DFT results

formula & space group & system & method & result & experiment \\
\hline
VMnF$_6$ & R-3 & - & r²SCAN & ΔE$_f$ -3.1 eV atom⁻¹ & - \\
NbBi$_2$O$_5$Cl & Cm & - & HSE06+D3 & ΔE$_f$ -1.8 eV atom⁻¹ & - \\
zinc aluminum telluride & P-4m2 & - & r2SCAN+rVV10 & magnetization M 0.0 Bohr magnetons per atom & - \\
TiCu$_4$Se$_4$ & P-43m & - & r²SCAN & computed band gap E$_g$ 1.4 eV & smallest direct gap 1.35 eV (cubic, Cu-disordered, powder, UV-Vis spectrophotometry) \\
Rb2CoCl6 & Fm-3m & - & r2SCAN+U+rVV10 & computed band gap E$_g$ 0.0 eV & - \\
AlSI & Pca2$_1$ & - & r²SCAN & ΔE$_f$ -1.1 eV atom⁻¹ & - \\
ZnMnCl4 & Cmcm & - & r2SCAN+U+rVV10 & maximum spin polarization of the current over all directions 0.0 %; max. AM spin splitting 0.00 eV; avg. altermagnetic splitting ΔE$_{avg}$ 0.000 eV; energy by which the lowest altermagnetic ordering is favored over its best non-AM competitor -0.6 meV per magnetic atom & - \\
Hf3Ge2SiTe3 & Pmmn & - & r2SCAN+rVV10 & magnetization M 0.0 Bohr magnetons per atom & - \\
KMnO₂ & No. 59 & - & r2SCAN+U & computed E$_g$^dir 2.54 eV & - \\
AlIr$_2$Mn$_2$ & I4/mmm & pair: Al Mn & a learned potential & lowest two-atom swap energy from a machine-learned potential (MLIP-relaxed cells, no DFT relaxation) 0.21 eV; energy above the parent crystal of the most favorable other chemical ordering, from a machine-learning interatomic potential in cells optimized by it and not by DFT (smallest cells, or any if clearly below the parent) 62 meV atom⁻¹ & - \\
Fe$_3$Ca$_4$O$_9$ & Cm & - & r²SCAN & density ρ 4.12 g/cm³; energy relative to competing phases 44 meV atom⁻¹; cohesive energy 5.43 eV atom⁻¹; D(E$_F$) 0.05 per eV per atom & - \\
Pt7Al8 & R-3 & - & a learned potential, which relaxed it where DFT didn't & volume of the structure optimised with an ML potential alone 15.65 Å3/atom; formation energy ΔE$_f$ predicted by a machine-learned interatomic potential (MLIP) for its own relaxed structure -0.908 eV atom⁻¹; energy above hull (E$_{hull}$) from relaxation with only a machine learning interatomic potential 145 meV atom⁻¹ & - \\
BiTl$_2$Li$_4$Sb & R-3m & - & GGA-PBE & magnetization M 0.0 Bohr magnetons per atom & - \\
Bi$_2$PbS$_4$ & R-3m & - & r²SCAN & ΔE$_f$ -0.5 eV atom⁻¹ & - \\
Cu$_4$K$_2$S$_3$ & P6$_3$/mcm & - & HSE & computed E$_g$^dir 1.08 eV & - \\
Re3Si4As3 & Im-3m & - & GGA-PBE & average volume per atom 17 Å3/atom & - \\
SnCs$_2$GeI$_6$ & I4/m & - & r2SCAN+rVV10 & magnetization M 0.0 Bohr magnetons per atom & - \\
Mn$_2$Pa$_3$ & P-1 & - & r²SCAN & density ρ 13.37 g/cm³; cohesive energy 4.98 eV atom⁻¹; D(E$_F$) 1.062 per eV per atom & - \\
Ta$_5$USi$_3$ & Fmmm & - & GGA-PBE & largest local moment 1.53 μ_B; volume magnetization μ$_{0M}$ 0.14 T; abs((N_↑ − N_↓)/(N_↑ + N_↓)) at E$_F$ 7 %; magnetic energy difference ΔE = E$_{other}$ − E$_{FM}$ (lowest-energy other order) 3 meV per magnetic atom & - \\
BeLiN & I4/mcm & - & r²SCAN & density ρ 1.56 g/cm³; cohesive energy 4.22 eV atom⁻¹ & - \\
GaCsH$_4$ & F-43m & - & AFQMC on cohesion (against r2SCAN) & AFQMC correction to the cohesive energy 0.05 eV atom⁻¹ & - \\
PdAgRbF$_6$ & F-43m & - & HSE & computed band gap E$_g$ 1.9 eV & - \\
potassium monoferrite & Pna2$_1$ & transition: Néel & r2SCAN+U fit to orders, Monte Carlo & Néel point from a spin-model fit to magnetic orders 784 K & KFeO2 (Pbca): Néel temperature 983 K \\
Cs2CrO4 & C2/m & compare: structure & RPBE & volume V from the Hammer–Hansen–Nørskov functional (RPBE) 29.59 Å3/atom; E$_{form}$ (GGA-RPBE) -1.959 eV atom⁻¹ & Cs2CrO4 (Pnma): volume 20.71 Å³/atom (diffraction); Cs2CrO4 (orthorhombic, Pnma): formation enthalpy -1429 kJ/mol, or -2.116 eV/atom \\
lithium metatitanate & Cmc2$_1$ & - & r²SCAN & computed E$_g$^dir 4.60 eV & - \\
europium orthoarsenate & Cmcm & - & GGA-PBEsol & f → unoccupied band transition energy within Hubbard-I 8.6 eV & - \\
caesium hydroxide & Cmc2$_1$ & - & r2SCAN+rVV10 & density ρ 4.66 g/cm³; energy relative to competing phases -172 meV atom⁻¹; cohesive energy 3.45 eV atom⁻¹ & - \\
BeFeV$_2$P$_2$ & P-4m2 & - & r2SCAN+rVV10 & magnetization M 0.0 Bohr magnetons per atom & - \\
trigonal dilithium hexafluorozirconate & - & - & HSE & computed E$_g$^dir 9.23 eV; density ρ 3.62 g/cm³; energy relative to competing phases -16 meV atom⁻¹ & - \\
BaCaAl4O8 & Imm2 & - & r²SCAN & density ρ 3.73 g/cm³; energy relative to competing phases -10 meV atom⁻¹; cohesive energy 6.28 eV atom⁻¹ & - \\
Mn$_4$ZrP$_2$ & P4/nmm & - & r²SCAN & density ρ 5.99 g/cm³; energy relative to competing phases 80 meV atom⁻¹; cohesive energy 4.27 eV atom⁻¹; D(E$_F$) 0.43 per eV per atom & - \\
Co$_6$Ba$_6$O$_{17}$ & Cm & - & r2SCAN+U & average volume per atom 14 Å3/atom & - \\